In2Mg (I41/amd) | r2SCAN meta-GGA | density 5.91 g/cm³ | cohesive energy 2.26 eV/atom | states at Fermi level 0.384 per eV per atom
PRhY (Pnma) | r2SCAN, from the Fermi surface | mean plasma frequency 2.90 eV
Al2BaGe2O8 (P-31c) | r2SCAN meta-GGA | volume 12.9 Å³ per atom [measured: Al2BaGe2O8 (C2/c): volume 15.11 Å³/atom (diffraction)]
Ac2CsCuSSe3 (Cmcm), element: Cu | DFT (PBEsol) | lowest frequency by PBEsol among the optical phonons at the zone's centre and the waves that double the cell 19 cm⁻¹
N2SrZr (R-3m) | r2SCAN meta-GGA | hole mass in the heaviest direction 1.10 mₑ | holes' distance to the next band at their edge 0.00 eV | electrons' least distance to the next band, among the states near their edge 4.24 eV | holes' least distance to the next band, among the states near their edge 0.00 eV
BeSiN2 (P-4m2) | r2SCAN meta-GGA | density 3.27 g/cm³ | energy above competing phases 9 meV/atom | cohesive energy 5.90 eV/atom [measured: BeSiN2 (wurtzite, P63mc): density 3.24 g/cm³ (X-ray density)]
F3MoO2Tl (P21) | r2SCAN meta-GGA | density 5.69 g/cm³ | energy above competing phases 6 meV/atom | cohesive energy 4.63 eV/atom
Br3IZn (Fddd) | r2SCAN meta-GGA | electronic permittivity by r2SCAN 4.20
tetradymite-type Sb2SeTe2, temperature: 600 | scattering in proportion to the density of states in r2SCAN with spin-orbit coupling | Seebeck coefficient without doping at 600 K, with scattering in proportion to the density of states 3 μV/K
In2Sn17 (P1) | r2SCAN+rVV10 | volume 36.1 Å³ per atom
Cd5Cl2Te4 (P-4m2) | r2SCAN+rVV10 | mean electron mass 0.13 electron masses
Ge3Y5 (P63/mcm) | r2SCAN meta-GGA | net moment 0.00 μB per atom
SrGeO3 (Pm-3m) | HSE06 hybrid DFT | computed band gap 2.09 eV [measured: band gap 2.7 eV (cubic perovskite)]
β-HNb | DFT (PBEsol) | resistivity at 300 K 8.9 μΩ cm
H3LiMg (R3c) | at 0 K, r2SCAN | largest clamped Pockels coefficient r 2.30 pm/V | clamped n³r in the best direction 15.7 pm/V | largest clamped n³r over the permittivity along the field 1.31 pm/V
C2CsLuO6 (I-4m2) | HSE06 hybrid DFT | electronic permittivity 2.31 | lowest optical vibration at Γ 44 cm⁻¹ | highest vibration at Γ, with the longitudinal shift 1663 cm⁻¹
Al5Ni2Zr (I4/mmm) | r2SCAN meta-GGA | resistivity at 300 K of a square wire 8 nm wide in r2SCAN 26.2 μΩ cm
FeOCl-type INTi | r2SCAN+rVV10 | density 5.02 g/cm³ | cohesive energy 5.11 eV/atom
LuO2Tl (R-3m) | HSE06 hybrid DFT | computed band gap 1.93 eV
Cu7Sb (P4/mmm) | r2SCAN meta-GGA | density 9.13 g/cm³ | cohesive energy 3.66 eV/atom | states at Fermi level 0.263 per eV per atom
Cu3RbS2 (C2/m) | the Wannier-Mott model (on r2SCAN's masses and permittivity) | radius of the exciton by the Wannier-Mott model 20.1 Å | binding energy of the exciton by the Wannier-Mott model 0.053 eV
PaPt5Si (P4/mmm) | r2SCAN with the coupling to phonons | Sommerfeld coefficient γ in r2SCAN 13.93 mJ/(mol K²)
La2Os3Re (P63/mmc) | r2SCAN meta-GGA | volume 19.3 Å³ per atom
CaP2S6Sn (Pc) | HSE06 hybrid DFT | computed band gap 2.50 eV
CLa3Pb (Pm-3m) | anisotropic Eliashberg theory in r2SCAN | superconducting temperature by anisotropic Eliashberg theory in r2SCAN 5.0 K
NaPZn (Pnma) | r2SCAN, averaged at 300 K | mean hole mass 0.79 mₑ
BiF6OTa (Pnma) | r2SCAN meta-GGA | energy of formation -3.03 eV per atom
Br4GaH4N (I41/a) | HSE06+D3 | volume 20.2 Å³ per atom
Ca2CuN2 (I4/mmm) | r2SCAN meta-GGA | density 3.70 g/cm³ | energy above competing phases 29 meV/atom | cohesive energy 4.23 eV/atom | states at Fermi level 0.52 per eV per atom
H6LaSrTc (P3m1) | r2SCAN meta-GGA | volume 11.4 Å³ per atom
RaSbO3 (Fm-3m) | HSE06 hybrid DFT | computed least direct gap 2.71 eV
CdRbSb (P213) | r2SCAN meta-GGA | density 4.63 g/cm³ | energy above competing phases 63 meV/atom | cohesive energy 1.91 eV/atom